First-principles data

BaMg2P2 (space group P-3m1), -1.2% biaxial strain in the (10-10) plane
functional: GGA-PBE
energy relative to the unstrained cell: 2.623 meV/atom
mean in-plane stress, positive in tension: -1.385 GPa

Mo3P (space group I-42m), -2.25% uniaxial strain along [001]
functional: r2SCAN+D3(BJ)-ATM
density of states within about 0.4 eV of the Fermi level: 0.647 states/eV per atom

L11 CuNi, at 6 GPa
functional: GGA-PBEsol
density of states at the Fermi level: 0.755 states/eV per atom
mean Fermi velocity: 3.993 10⁵ m/s

rhombohedral FeBiO3
functional: PBEsol+U
largest spin moment on one atom: 4.174 μB
experimental value: ordered moment = 3.9 μB (for Fe, give or take 0.2, including the spin that spreads onto neighbouring oxygen, at 5 K, by inelastic neutron scattering, on a single crystal)

MgBaSe2 (space group R-3m), at 2 GPa
functional: GGA-PBEsol
volume: 26.2 Å³ per atom

FeZr2 (space group I4/mcm), strained +3.38% in shear between [001] and [110]
functional: r²SCAN
density of states within about 0.2 eV of the Fermi level: 0.869 states/eV per atom
energy relative to the unstrained cell: 1.796 meV/atom
shear stress: 0.881 GPa

rhombohedral NbNaO3 (space group R3c)
functional: PBE+D3(BJ)-ATM
shear modulus (Hill average): 48.45 GPa
Young's modulus (Hill average): 127.2 GPa
energy relative to the R-3 structure: -1.33 meV/atom
Poisson's ratio (Hill average): 0.312
longitudinal speed of sound in a polycrystal: 6.271 km/s

AlGaMn2Ge2 (space group P4mm)
functional: GGA-PBE
density of states at the Fermi level: 0.658 states/eV per atom
spin polarisation near the Fermi level: -49.37 %
largest spin moment on one atom: 1.892 μB

FeMnSr2O6 (space group P4/mmm), ε_biax = -0.8% in the (100) plane
functional: GGA-PBEsol
density of states within about 0.2 eV of the Fermi level: 0.313 states/eV per atom
spin polarisation near the Fermi level: 29.13 %
largest spin moment on one atom: 2.783 μB
energy relative to the unstrained cell: 1.761 meV/atom
mean in-plane stress, positive in tension: -2.884 GPa

CrNaN2 (space group I-42d), ε_biax = +0.8% in the (001) plane
functional: GGA-PBE
lattice constant a: 5.160 Å
lattice constant c: 8.181 Å
density: 3.141 g/cm³
mean distance to the nearest neighbour: 1.963 Å
shortest distance from Cr to its first shell of neighbours: 1.778 Å
longest distance from Cr to its first shell of neighbours: 1.778 Å

ordered AlP0.5As0.5 (space group R3m)
functional: GFN1-xTB (tight binding)
volume: 21.4 Å³ per atom

GeSe, freestanding sheet
functional: GGA-PBE
theoretical band gap: 1.20 eV

HfBaGe2Cl (space group Cc), uniaxially strained by -1.2% along [100]
functional: GGA-PBEsol
volume: 25.6 Å³ per atom

austenite (Fe)
functional: GGA-PBEsol
density of states within about 0.2 eV of the Fermi level: 1.617 states/eV per atom
mean Fermi velocity: 3.636 10⁵ m/s
spin polarisation near the Fermi level: 7.00 %
largest spin moment on one atom: 0.939 μB
experimental value: ordered moment = 0.7 μB (fcc, for Fe, metastable fcc phase)

CdSeO3 (space group Pnma)
functional: GGA-PBEsol
volume: 13.4 Å³ per atom
experimental value: volume = 13.43 Å³/atom (298 K, diffraction)

PtSnS4 (space group P-3m1), ε_biax = +1% in the (0001) plane
functional: PBE+D3(BJ)
energy relative to the unstrained cell: 2.170 meV/atom
mean in-plane stress, positive in tension: 1.733 GPa

HfSiCSn (space group P3m1)
functional: rVV10
volume: 18.4 Å³ per atom

CuNi2Pt (space group P-6m2)
functional: GGA-PBE
volume: 12.7 Å³ per atom

ReMoTe4 (space group Cm), -1.5% [010] uniaxial strain, lateral dimensions fixed
functional: PBE+D3(BJ)
mean distance to the nearest neighbour: 2.688 Å
shortest distance from Re to its first shell of neighbours: 2.654 Å
longest distance from Re to its first shell of neighbours: 3.338 Å

ordered Sn0.5Si0.5O2 (space group I-4m2)
functional: GGA-PBEsol
electron effective mass: 0.31 electron masses

Al2AgCo (space group P4/mmm), (001) plane strained biaxially by -3%, remaining dimensions unchanged
functional: WC
magnetic moment: 0.11 μB per atom

M'-type TaLuO4, +2% [010] uniaxial strain, lateral dimensions fixed
functional: HSE06@PBE
theoretical band gap: 6.09 eV

InTaCl8 (space group P2), +1.5% biaxial strain in the (010) plane, other dimensions held
functional: LDA
theoretical band gap: 2.43 eV

Cu, uniaxially strained by +2.4% along [111]
functional: revTPSS
theoretical band gap: 0.00 eV
experimental value: unstrained Cu (Fm-3m): band gap = 0 eV (a metal, no gap)